Calculated properties

| crystal | space group | system | functional | remark | result | observed |
|---|---|---|---|---|---|---|
| cubic Ni$_7$Si | Fm-3m | uniaxially strained by +2.4% along [111], zero transverse strain | PBEsol+DMFT | - | largest paramagnetic-state d-shell local moment at long times 0.275 μ_B; maximum short-time (τ = 0) d-shell moment 1.044 μ_B; effective mass enhancement 1.905 | - |
| orthorhombic Ag$_2$O$_3$ | Fdd2 | -2% (100) biaxial strain | r2SCAN | - | strain energy 6.023 meV/atom; mean in-plane stress σ$_∥$ (positive = tensile) -3.706 GPa | - |
| Ga4TaNb3O16 | C2 | -3.6% uniaxial strain along [001] | PBEsol | doubtful | direction-averaged hole mass m$_h$ (harmonic mean) 1.583 mₑ | - |
| monoclinic B$_3$O$_{15}$P$_3$PbSr$_2$ | C2 | +3% uniaxial deformation along [100] | HSE06 | - | theoretical minimum direct energy gap 6.806 eV | - |
| triclinic C$_{10}$H$_8$Br$_2$Cl$_2$N$_2$Pd | P-1 | - | r2SCAN+D3(BJ) | - | a-axis length 5.304 Å; unit-cell edge length b 7.074 Å; unit-cell parameter c 9.507 Å; density 2.388 g cm⁻³; average nearest-neighbor distance ⟨d$_{NN}$⟩ 1.326 Å; shortest H–neighbor distance in the first coordination shell 1.080 Å | a = 5.465, b = 6.96, c = 9.592 Å (150 K, X-ray diffraction, on the paper's own axes) |
| monoclinic MgO$_4$SnZn$_2$ | P2/m | - | r2SCAN | - | a-axis length 5.617 Å; unit-cell edge length b 3.051 Å; unit-cell parameter c 6.024 Å; density 6.015 g cm⁻³; average nearest-neighbor distance ⟨d$_{NN}$⟩ 2.110 Å; β (conventional cell) 115.4 ° | - |
| tetragonal FeSc$_5$Te$_4$ | I4/m | under 0.5 GPa pressure | PBEsol+SOC | - | density of electronic states g(E) within roughly 0.2 eV on either side of the Fermi level 0.731 states/eV per atom; maximum atom-resolved spin moment 0.101 μ_B; maximum absolute m$_{orb}$ over all atomic sites 0.002 μ_B | - |
| orthorhombic Cd$_4$La$_3$ | Immm | - | MACE-MPA-0 (machine-learned potential) | without LO-TO splitting | highest Γ-point phonon frequency 122 cm-1 | - |
| trigonal CdS | P3m1 | - | LDA | doubtful: it includes the strain energy of another functional's geometry | formation energy from the elements -0.68 eV/atom | CdS (ZnS type): formation enthalpy -162 kJ/mol |
| V3WCN2 | Imm2 | at the lattice parameters of Nb3WCN2 | revTPSS | - | theoretical bandgap 0.00 eV | - |
| InGaAl5Sb7 | R3m | - | DD-RSH-CAM | - | theoretical minimum direct energy gap 0.967 eV | - |
| monoclinic AuGa | P2$_1$/m | - | PBEsol | - | density 12.88 g cm⁻³; average nearest-neighbor distance ⟨d$_{NN}$⟩ 2.580 Å; a-axis length 3.624 Å; unit-cell edge length b 3.649 Å; unit-cell parameter c 5.206 Å; β (conventional cell) 93.02 ° | - |